Computed values

| crystal | space group | case | method | result | expt. |
|---|---|---|---|---|---|
| AlIn$_3$N$_4$ | P$\bar{4}$3m, no. 215 | - | GGA-PBE | calculated density 6.108 g/cc; average nearest-neighbour interatomic distance 2.025 Å; a-axis lattice constant 4.880 Å; mean bond length between the N site and its 4 nearest neighbours 2.118 Å | - |
| YAlN2 | R-3m | - | GGA-PBEsol | calculated density 5.295 g/cc; average nearest-neighbour interatomic distance 2.201 Å; a-axis lattice constant 3.194 Å; length of lattice vector c 15.32 Å; mean bond length between the Y site and its 6 nearest neighbours 2.340 Å | - |
| CuPdNiZn | F$\bar{4}$3m, no. 216 | - | GGA-PBE | calculated density 9.419 g/cc; average nearest-neighbour interatomic distance 2.563 Å; a-axis lattice constant 5.919 Å; mean bond length between the Zn site and its 8 nearest neighbours 2.563 Å | - |
| LaAl$_2$B | P6$_2$22, no. 180 | - | GGA-PBE | calculated density 4.505 g/cc; average nearest-neighbour interatomic distance 2.434 Å; a-axis lattice constant 5.611 Å; length of lattice vector c 8.260 Å; mean bond length between the Al site and its 2 nearest neighbours 2.203 Å | - |
| Co$_4$HfTiGe$_4$ | Cmmm, no. 65 | - | GGA-PBEsol | calculated density 9.063 g/cc; average nearest-neighbour interatomic distance 2.392 Å; a-axis lattice constant 5.267 Å; length of lattice vector b 9.941 Å; length of lattice vector c 5.267 Å; mean bond length between the Ti site and its 16 nearest neighbours 2.997 Å | - |
| Mo$_6$PtAl | Pm$\bar{3}$, no. 200 | (110) in-plane biaxial strain of -1.6% | GGA-PBEsol | calculated density 11.17 g/cc; average nearest-neighbour interatomic distance 2.495 Å; d$_{min}$(Al–first shell) 2.720 Å; longest Al–X distance (X = first-shell neighbor) 2.779 Å; out-of-plane strain ε$_⊥$ for the (110) orientation 1.418 % | - |
| LiNa$_2$H$_6$ | P$\bar{6}$2m, no. 189 | - | GGA-PBEsol | calculated density 1.121 g/cc; average nearest-neighbour interatomic distance 1.720 Å; a-axis lattice constant 5.382 Å; length of lattice vector c 3.483 Å; mean bond length between the Na site and its 6 nearest neighbours 2.514 Å | - |
| TaReS$_2$Se$_2$ | P$\bar{6}$m2, no. 187 | - | rev-vdW-DF2 | calculated density 8.182 g/cc; average nearest-neighbour interatomic distance 2.501 Å; a-axis lattice constant 3.353 Å; length of lattice vector c 12.28 Å; mean bond length between the Ta site and its 6 nearest neighbours 2.585 Å | - |
| Mg$_4$S$_2$SeTe | P3m1, no. 156 | - | GGA-PBEsol | calculated density 2.952 g/cc; average nearest-neighbour interatomic distance 2.508 Å; a-axis lattice constant 4.178 Å; length of lattice vector c 13.69 Å; mean bond length between the Mg site and its 4 nearest neighbours 2.567 Å | - |
| bcc strontium | - | - | r²SCAN | calculated density 2.619 g/cc; average nearest-neighbour interatomic distance 4.163 Å; a-axis lattice constant 4.807 Å; mean bond length between the Sr site and its 8 nearest neighbours 4.163 Å | density = 2.52 g/cm³ (γ, bcc, high-temperature phase, actual measurement temperature unclear), a = 4.85 Å (γ, bcc, high-temperature phase, stable above 813 K) |
| MoP$_2$ (molybdenum diphosphide) | C2/m, no. 12 | - | GGA-PBEsol | calculated density 6.101 g/cc; average nearest-neighbour interatomic distance 2.383 Å; a-axis lattice constant 8.451 Å; length of lattice vector b 3.126 Å; length of lattice vector c 7.452 Å; β (conventional cell) 119.2 deg | c = 7.472 Å (X-ray diffraction, on the paper's own axes) |
| CuSO$_3$ | P2$_1$/m, no. 11 | - | PBE+D3(BJ) | calculated density 3.942 g/cc; average nearest-neighbour interatomic distance 1.636 Å; a-axis lattice constant 5.160 Å; length of lattice vector b 6.577 Å; length of lattice vector c 7.131 Å; β (conventional cell) 91.16 deg | - |
| ZrSi (zirconium monosilicide) | Cmmm, no. 65 | - | r²SCAN | calculated density 5.417 g/cc; average nearest-neighbour interatomic distance 2.729 Å; a-axis lattice constant 3.920 Å; length of lattice vector b 4.914 Å; length of lattice vector c 3.797 Å; mean bond length between the Zr site and its 4 nearest neighbours 2.729 Å | ZrSi (phase not stated): density = 5.56 g/cm³ (X-ray) |
| BiSbS$_3$ | Cm, no. 8 | - | PBE+D3(BJ) | calculated density 5.856 g/cc; average nearest-neighbour interatomic distance 2.570 Å; a-axis lattice constant 14.24 Å; length of lattice vector b 3.848 Å; length of lattice vector c 8.860 Å; β (conventional cell) 94.11 deg | - |
| NbTi$_2$VSi$_4$ | Pmmm, no. 47 | - | GGA-PBE | calculated density 5.013 g/cc; average nearest-neighbour interatomic distance 2.551 Å; a-axis lattice constant 3.523 Å; length of lattice vector b 4.415 Å; length of lattice vector c 7.496 Å; mean bond length between the Nb site and its 12 nearest neighbours 2.791 Å | - |
| TiVGe$_2$Si$_2$ | F222, no. 22 | - | r²SCAN | calculated density 5.867 g/cc; average nearest-neighbour interatomic distance 2.537 Å; a-axis lattice constant 4.787 Å; length of lattice vector b 8.308 Å; length of lattice vector c 8.546 Å; mean bond length between the V site and its 10 nearest neighbours 2.682 Å | - |